ordered In0.75Ga0.25P (No. 160) by HSE06+D3(BJ)-ATM -> computed band gap 1.37 eV [measured: In0.75Ga0.25P (P63mc): band gap = 1.6 eV (nanostructure, 10 K, photoluminescence assigned to band-to-band emission)]
ordered Ba0.5Sr0.5ZrO3 (No. 225) by LDA -> average electron effective mass 0.47 m_0
Hf (Im-3m) by PBE -> electronic density of states near the Fermi level (within about 0.2 eV) 1.960 states/eV per atom, average v_F 3.884 10⁵ m/s
Rb2GeS3 (No. 12), +3% biaxial strain in the (001) plane by PBEsol -> cell parameter a 13.84 Å, unit-cell edge length b 7.036 Å, c-axis length 9.637 Å, calculated density 3.002 g cm⁻³, nearest-neighbor distance averaged over all atoms 2.574 Å, shortest Ge nearest-neighbour distance 2.173 Å
TiHfBN (No. 160), -1% biaxial strain in the (0001) plane by PBE -> electronic density of states near the Fermi level (within about 0.2 eV) 0.222 states/eV per atom, average v_F 4.275 10⁵ m/s, elastic strain energy 3.280 meV per atom, avg. in-plane stress (+ = tension) -4.419 GPa
BiSbTe3 (No. 12), C2/m order with 67% unlike pairs by PBE+D3(BJ) (remark: doubtful: the gap is so narrow that the bands may be crossed or inverted) -> computed band gap 0.03 eV
TiNb2C3 (No. 71) by PBE -> electronic density of states near the Fermi level (within about 0.2 eV) 0.331 states/eV per atom
MoTa4C5 (No. 166) by PBEsol -> cell volume per atom 10.8 Å³ per atom
SnSi2O6 (No. 5), +2% uniaxial strain along [001] by rev-vdW-DF2 -> average electron effective mass 0.55 m_0
hcp gold by CHGNet 0.3.0 (machine-learned potential) -> compression modulus 110 GPa [measured: Au (Fm-3m): bulk modulus = 166 GPa (298 K)]
BiFeO3 (P4mm) by rev-vdW-DF2 -> enthalpy of formation -1.38 eV per atom
titanium dioxide-B, +2% uniaxial strain along [010] by PET-OMAD-S (machine-learned potential) -> elastic strain energy 3.171 meV per atom, applied uniaxial stress (σ > 0 for tension) 4.415 GPa
SnWTe8 (P422), on the lattice of TiWTe8 by r2SCAN -> electronic density of states near the Fermi level (within about 0.2 eV) 0.681 states/eV per atom
tiemannite (mercury selenide), +1.2% biaxial strain in the (111) plane by r2SCAN -> cell parameter a 6.211 Å, calculated density 7.754 g cm⁻³, nearest-neighbor distance averaged over all atoms 2.686 Å, shortest Hg nearest-neighbour distance 2.686 Å, distance from Hg to its farthest first-shell neighbor 2.691 Å, lattice strain perpendicular to the (111) planes -1.104 % [measured: unstrained HgSe (zincblende, F-43m): a = 6.086 Å (300 K), density = 8.24 g/cm³]
gamma-Zn3P2O8 (P21/c), +4.5% shear strain between [001] and [010] by PBEsol -> nearest-neighbor distance averaged over all atoms 1.648 Å, shortest P nearest-neighbour distance 1.542 Å, distance from P to its farthest first-shell neighbor 1.575 Å
MgCdZnO3 (P3m1) by PBE -> computed minimum vertical band gap 0.568 eV
Sn2Cu3Ni3 (No. 25), +1% biaxial strain in the (001) plane, other dimensions held by PBEsol -> electronic density of states near the Fermi level (within about 0.2 eV) 0.560 states/eV per atom, elastic strain energy 3.116 meV per atom, avg. in-plane stress (+ = tension) 3.614 GPa
tetragonal barium titanate, +3% biaxial strain in the (100) plane by LAK -> cell volume per atom 14.0 Å³ per atom [measured: unstrained BaTiO3 (P4mm): volume = 12.81 Å³/atom (298 K, diffraction)]
Pd3PtGeSi3 (No. 6) by MACE-MPA-0 (machine-learned potential) -> isotropic shear modulus μ (Hill approximation) 56.46 GPa, Hill-averaged Young's modulus 149.8 GPa, ν_H 0.326, longitudinal sound speed in the polycrystalline material 4.895 km/s, polycrystalline transverse sound velocity 2.485 km/s, elastic Debye temperature θ_D 334.4 K
ordered In0.4Ga0.4Al0.2Sb (No. 44) by r2SCAN -> computed band gap 0.20 eV
Zr2LaNaO6 (No. 44), +5.4% shear strain between [010] and [001] by HSE06 -> computed band gap 5.15 eV
Pt3Pd2Ni2 (R3m) by PW91 -> electronic density of states near the Fermi level (within about 0.2 eV) 1.662 states/eV per atom, DOS spin polarization near E_F -48.42 %, largest atomic spin magnetic moment 0.858 Bohr magnetons
NiCoIrW (No. 47) by SevenNet-l3i5 (machine-learned potential) -> cell volume per atom 13.0 Å³ per atom
Li4Fe2OF8 (Cc) by PBE+U -> cell volume per atom 10.5 Å³ per atom